First-principles data

1. rhombohedral Cd₄ZnO₅ (No. 166): GGA-PBEsol volumetric mass density 8.000 g/cm3, average nearest-neighbour interatomic distance 2.295 angstrom, a 3.260 angstrom, c 40.27 angstrom, mean distance between the cadmium site and the 6 closest atoms 2.343 angstrom
2. rhombohedral PbMnI₄ (No. 166), +1% biaxial strain parallel to (0001): DFT-LDA total magnetic moment per atom 0.83 Bohr magnetons per atom
3. trigonal HfZrNbN₃ (No. 156): GGA-PBEsol cell volume per atom 11.2 Å³/atom
4. orthorhombic AgBF₄ (silver fluoroborate) (No. 63): GGA-PBE (remark: without LO-TO splitting) highest Γ-point phonon frequency 1024 cm-1
5. HgGeSe2 (Pmn21), -1.2% biaxial strain in the (001) plane: HSE06 hybrid DFT theoretical E_g (direct) 0.971 eV
6. CuAu-ordered Ga₂AsSb (No. 115): PET-OMAD-S (machine-learned potential) cell volume per atom 25.5 Å³/atom
7. HfRuPtSi2 (I-4m2): PET-OMat-S (machine-learned potential) (remark: without LO-TO splitting) highest Γ-point phonon frequency 558 cm-1
8. monoclinic WMo₃O₁₂ (No. 6), applied [100]–[001] shear of +3.6%: rev-vdW-DF2 theoretical E_g (direct) 2.300 eV
9. Heusler YbAu₂In, -1.5% biaxial strain parallel to (111): CHGNet 0.3.0 (machine-learned potential) cell volume per atom 22.5 Å³/atom; vs expt.: unstrained YbAu2In (Fm-3m): volume = 20.18 Å³/atom (diffraction)
10. monoclinic GaB₃N₃P (No. 8): BLYP theoretical band-gap energy 1.33 eV
11. rhombohedral Si₅C₃Ge₂ (No. 160), +3% biaxial strain parallel to (0001): SCAN electronic DOS in a window of about ±0.2 eV centered on the Fermi energy 0.177 states/eV per atom
12. GeSe (germanium monoselenide), two-dimensional (2D) nanosheet, biaxial strain ε_∥ = -1%: DFT-LDA conduction band minimum below the vacuum level 3.53 eV
13. monoclinic Cd₄SSeTe₂ (No. 6), uniaxial strain ∥ [010]: -0.5%: Stillinger-Weber (force field) cell volume per atom 29.9 Å³/atom
14. orthorhombic SiSe₂ (silicon(IV) selenide) (No. 72): PBE+D3(BJ) d_max from Se to its first coordination shell 2.298 angstrom
15. tetragonal NaYGe₂O₆ (No. 123), pressurized to 4 GPa: GW (G0W0@PBE) theoretical E_g (direct) 4.275 eV
16. monoclinic K₂WO₄ (potassium wolframate) (No. 12): PBE0@PBE theoretical band-gap energy 6.99 eV
17. trigonal Ga₃PAs₂ (No. 156), (0001) biaxial strain, ε_∥ = +1.5%, ε_⊥ = 0: r2SCAN+D3(BJ) theoretical band-gap energy 0.82 eV
18. cubic TiGe (No. 225): GGA-PBE electronic DOS in a window of about ±0.2 eV centered on the Fermi energy 0.320 states/eV per atom, average Fermi velocity 3.497 10⁵ m/s
19. monoclinic SnSi₃C₂Ge₂ (No. 8), +1% biaxial strain parallel to (001): r2SCAN meta-GGA strain energy 2.232 meV/atom, half-trace of the in-plane stress tensor (compression negative) 2.303 GPa
20. triclinic SnGe₅Si₁₀ (No. 1), ε = -3.6% along [010], all other strain components zero: GGA-PBEsol (remark: doubtful) strain energy 15.02 meV/atom
21. NaLaSn2O6 (P4/mmm): r2SCAN meta-GGA (remark: doubtful) directional harmonic mean hole mass ⟨1/m_h*⟩⁻¹ 2.163 m_0
22. cubic Na₂O (disodium oxide) (No. 225), applied [001]–[110] shear of +3%: optB88-vdW (remark: doubtful) directional harmonic mean hole mass ⟨1/m_h*⟩⁻¹ 1.311 m_0
23. BaSrHf2O6 (Pmm2): r2SCAN meta-GGA cell volume per atom 14.3 Å³/atom
24. tetragonal HfZrCN (No. 123): PET-OMAD-S (machine-learned potential) bulk elastic modulus 237 GPa
25. La2NiZnSb4 (P-4m2), -2.4% biaxial strain in the (110) plane: GGA-PBE electronic DOS in a window of about ±0.2 eV centered on the Fermi energy 0.340 states/eV per atom, half-trace of the in-plane stress tensor (compression negative) -3.011 GPa
26. orthorhombic Cd₂ZnTe₃ (No. 44), -1% biaxial strain parallel to (010): GGA-PBEsol a 4.433 angstrom, unit cell dimension b 13.58 angstrom, c 6.304 angstrom, volumetric mass density 5.889 g/cm3, average nearest-neighbour interatomic distance 2.682 angstrom, minimum first-shell coordination distance d_min of Zn 2.623 angstrom
27. half-Heusler DyPdBi: SCAN (remark: not the ground state) electronic DOS in a window of about ±0.2 eV centered on the Fermi energy 2.560 states/eV per atom, average Fermi velocity 0.557 10⁵ m/s, DOS spin polarization near E_F -93.04 %, max. atomic spin moment m_s 4.743 μB
28. rhombohedral Cs₂LiLuCl₆ (No. 166): r2SCAN meta-GGA a 7.391 angstrom, c 36.54 angstrom, volumetric mass density 3.806 g/cm3, average nearest-neighbour interatomic distance 2.770 angstrom
29. CsFeS2 (Immm), +1.5% uniaxial strain along [010], other dimensions held: r2SCAN meta-GGA theoretical band-gap energy 1.39 eV
30. rhombohedral SbGaSe₂Te (No. 160): SevenNet-0+D3(BJ) (machine-learned potential) cell volume per atom 25.4 Å³/atom
31. trigonal In₂AlBi₃ (No. 156), with the lattice vectors of In₂AlSb₃: GGA-PBEsol elastic tensor component C33 86.15 GPa, elastic tensor component C44 14.55 GPa, VRH Poisson's ratio 0.370, longitudinal sound speed in the polycrystalline material 3.241 km s⁻¹, polycrystalline transverse sound velocity 1.472 km s⁻¹, elastic Debye temperature θ_D 154.3 K
32. monoclinic In₂AlBN₄ (No. 6): r2SCAN meta-GGA theoretical E_g (direct) 1.096 eV